- MgPt5Al2 [I4/mmm]: PET-OMat-S (machine-learned potential) (remark: without LO-TO splitting) highest phonon wavenumber at q = 0 (without LO–TO splitting) 352 cm⁻¹
- V4Mo3Ru2 [P-3m1]: PET-OMAD-S (machine-learned potential) elastic tensor component C44 116.0 GPa, Poisson's ratio from the Hill-averaged bulk and shear moduli 0.313, isotropic aggregate VP 6.364 km/s, polycrystalline transverse sound velocity 3.319 km/s, elastic Debye temperature θD 461.6 K
- 6R-TaSe2 [R3m]: DFT-LDA volume 20.3 Å³ per atom [experiment: TaSe2 (P63/mmc): volume 21.75 Å³/atom (diffraction)]
- LaTlS2 [R-3m]: r²SCAN (remark: without LO-TO splitting) highest phonon wavenumber at q = 0 (without LO–TO splitting) 242 cm⁻¹
- Cu3In4Sn [P4mm]: r²SCAN (remark: doubtful) DOS near EF (about ±0.2 eV) 0.323 states/eV per atom
- Ti3NbC2N2 [R-3m]: GGA-PBEsol calculated Eg 0.00 eV
- Pt7In3 [C2/m], ε_[010] = +0.8%, uniaxial: AM05 calculated Eg 0.00 eV
- In3GaTe4, sheet, uniaxial strain εxx = +1.5%, x ∥ shortest lattice vector: r²SCAN in-plane lateral strain -0.395 %
- C6F4Cl2 [P2_1/c]: TASK calculated Eg 4.57 eV
- Nb2IrGe2 [P4/mbm]: GGA-PBEsol formation enthalpy -0.40 eV/atom
- CsAsCl6 [F-43m], with the lattice vectors of CsVCl6: HSE calculated direct gap Eg,dir 2.509 eV, Voigt–Reuss–Hill shear modulus 1.75 GPa, modulus of elasticity (Hill average) 4.73 GPa, elastic tensor component C11 6.63 GPa, elastic tensor component C12 4.72 GPa, elastic tensor component C44 2.62 GPa
- InGaZnO4 [R3m], shear strain of +1.5% between the [11-20] and [1-100] directions: PET-OMat-S (machine-learned potential) strain energy 0.507 meV per atom, shear stress 0.858 GPa
- Sc2Hf2Pd9Pt3 [Fmm2]: r²SCAN formation enthalpy -0.98 eV/atom
- Cs2Au2HfSe4 [C222], with the lattice vectors of Cs2Ag2HfSe4: DFT-LDA average electron effective mass 0.22 m0
- C4Cl6 [C2/m], at 1.5 GPa: DD-RSH-CAM calculated Eg 7.54 eV
- CrTi2HfN4 [Cmmm], ε_[010] = -1%, uniaxial: GGA-PBEsol longest Ti–neighbour distance in the first coordination sphere 2.128 Å, mean transverse strain ε_trans 0.171 %
- dry ice (CO2), at 1 GPa: rVV10 (remark: without LO-TO splitting) highest phonon wavenumber at q = 0 (without LO–TO splitting) 2304 cm⁻¹ [experiment: CO2 (alpha-CO2 (cubic), Pa-3): highest zone-centre phonon 2344 cm⁻¹ (film, 65 K, infrared transmission spectroscopy)]
- NbAgSi2 [P4/nmm]: OFR2 calculated Eg 0.00 eV
- TaMnRh6 [P4/mmm]: PBEsol+DMFT largest persistent d-electron local moment in the paramagnet 3.533 μB, maximum short-time (τ = 0) d-shell moment 3.725 μB
- Ti3Au2In [P4/mmm], at 8 GPa: PBEsol+DMFT largest persistent d-electron local moment in the paramagnet 0.391 μB, maximum short-time (τ = 0) d-shell moment 1.700 μB, effective mass enhancement 1.384
- Mg2Cd5S7 [R3m]: r²SCAN average electron effective mass 0.19 m0
- In3Ga3PAs5 [R3]: GGA-PBEsol formation enthalpy -0.22 eV/atom
- Ca2WSeO8 [P2/c]: PET-OMAD-S+D3(BJ) (machine-learned potential) volume 12.2 Å³ per atom
- Au4InSb3 [Cmmm]: DFT-LDA DOS near EF (about ±0.2 eV) 0.460 states/eV per atom